We ran linear response in r2SCAN on Zr4CN3 (R-3m) and found that its electron-phonon coupling λ in r2SCAN is 0.67.
When IrCuAl2 (Cmme) is calculated with linear response in r2SCAN, the electron-phonon coupling λ in r2SCAN is 0.20.
We ran linear response in r2SCAN on 1H-CaAlSi and found that its electron-phonon coupling λ in r2SCAN is 0.85.
Experiment gives NbGe2 (P6222) an electron–phonon coupling constant of 0.51 (single crystal, by McMillan's formula, inverted McMillan equation). We ran linear response in r2SCAN on C40 NbGe2 and found that its electron-phonon coupling λ in r2SCAN is 0.70.
When NbPt5 (Cmmm) is calculated with linear response in r2SCAN, the electron-phonon coupling λ in r2SCAN is 0.32.
When NaAuIn2 (Cmcm) is calculated with linear response in r2SCAN, the electron-phonon coupling λ in r2SCAN is 0.38.
We ran linear response in r2SCAN on MgSc2S3 (P-3m1) and found that its electron-phonon coupling λ in r2SCAN is 0.57.
We ran linear response in r2SCAN on Cu5Zn2Ge (I4/mmm) and found that its electron-phonon coupling λ in r2SCAN is 0.31.
When YAuZn4 (P-6m2) is calculated with linear response in r2SCAN, the electron-phonon coupling λ in r2SCAN is 0.64.
When NiPd2Sn4 (C2/m) is calculated with linear response in r2SCAN, the electron-phonon coupling λ in r2SCAN is 0.33.
We ran linear response in r2SCAN on Lu3Pt4 (R-3) and found that its electron-phonon coupling λ in r2SCAN is 0.31.
When Pr2Cu2Sn3 (Cmcm) is calculated with linear response in r2SCAN, the electron-phonon coupling λ in r2SCAN is 0.26.
We ran linear response in r2SCAN on ZrAs (Fm-3m) and found that its electron-phonon coupling λ in r2SCAN is 0.91.
When HfZrO (P21/c) is calculated with linear response in r2SCAN, the electron-phonon coupling λ in r2SCAN is 0.25.